DFT results

Compound  Symmetry  System  Method  Result  lab value
GaSb  -  -  LAK  polycrystalline Poisson's ratio ν (Hill average) 0.210; estimated Vickers hardness (empirical correlation) 5.705 GPa; longitudinal wave velocity of the polycrystalline aggregate 4.453 km/s; v_t (polycrystal) 2.700 km/s; elastic-constant Debye temperature T_D 283.8 K  Poisson's ratio 0.3 (sphalerite), Knoop hardness 4.41 GPa, longitudinal speed of sound 4.26 km/s (298 K), transverse speed of sound 2.52 km/s, Debye temperature 269 K (cubic, 300 K)
Ni  -  spin-paired calculation  DFT-PBEsol  lattice parameter a 3.460 angstrom; crystal density 9.413 g/cm^3; mean nearest-neighbor separation 2.446 angstrom  Ni (Fm-3m): density 8.9 g/cm³ (fibre); Ni (fcc, Fm-3m): a = 3.524 Å (298 K, 99.99% Ni)
ordered In0.5Ga0.25Al0.25Sb  R3m  -  DFT-PBEsol  lattice parameter a 4.480 angstrom; unit-cell edge length c 43.85 angstrom; crystal density 5.316 g/cm^3; mean nearest-neighbor separation 2.701 angstrom; shortest bond length from In to its first coordination sphere 2.780 angstrom; maximum first-shell In–neighbour separation r_max 2.822 angstrom  -
HfP2S6  Fdd2  -1% biaxial strain in the (001) plane  DFT-r2SCAN  cell volume per atom 27.0 Å^3/atom  -
BiSbI6  -  sheet, +1.6% biaxial strain in its plane  DFT-r2SCAN  theoretical smallest valence-to-conduction band gap at the same k-point 2.656 eV  -
Ge2SbGaTe5  P3m1  -  DFT (LDA)  DOS near E_F (about ±0.2 eV) 0.269 states/eV per atom  -
ordered Hg0.5Zn0.5Se0.5Te0.5  R3m  -  MACE-MPA-0+D3(BJ) (machine-learned potential)  lowest Γ-point phonon frequency excluding acoustic modes (imaginary reported as negative) 25.98 1/cm  -
thortveitite (Sc2Si2O7)  C2/m  -1% biaxial strain in the (001) plane  rigid-ion Morse (force field)  cell volume per atom 11.5 Å^3/atom  unstrained Sc2Si2O7 (C2/m): volume 11.47 Å³/atom (diffraction)
CsO3Cl  Pmn2_1  +4.5% biaxial strain parallel to (100)  DFT-PBE  energy difference ΔE with respect to the unstrained lattice 1.161 meV per atom; average in-plane normal stress (+ tensile, − compressive) 0.205 GPa  -
Sn4S5Se3  -  sheet, +4.8% biaxial strain in its plane  PET-OMAD-S (machine-learned potential)  energy difference ΔE with respect to the unstrained lattice 42.05 meV per atom; mean normal membrane stress (tension positive) 3.182 N/m  -
NdV4Si12  Im-3  -  DFT-PBE  cell volume per atom 18.0 Å^3/atom  -
hexagonal ReB2  -  uniaxial [1-100] strain of +2%, laterally clamped  PET-OMat-S (machine-learned potential)  energy difference ΔE with respect to the unstrained lattice 7.704 meV per atom; uniaxial tensile stress (negative in compression) 13.47 GPa  -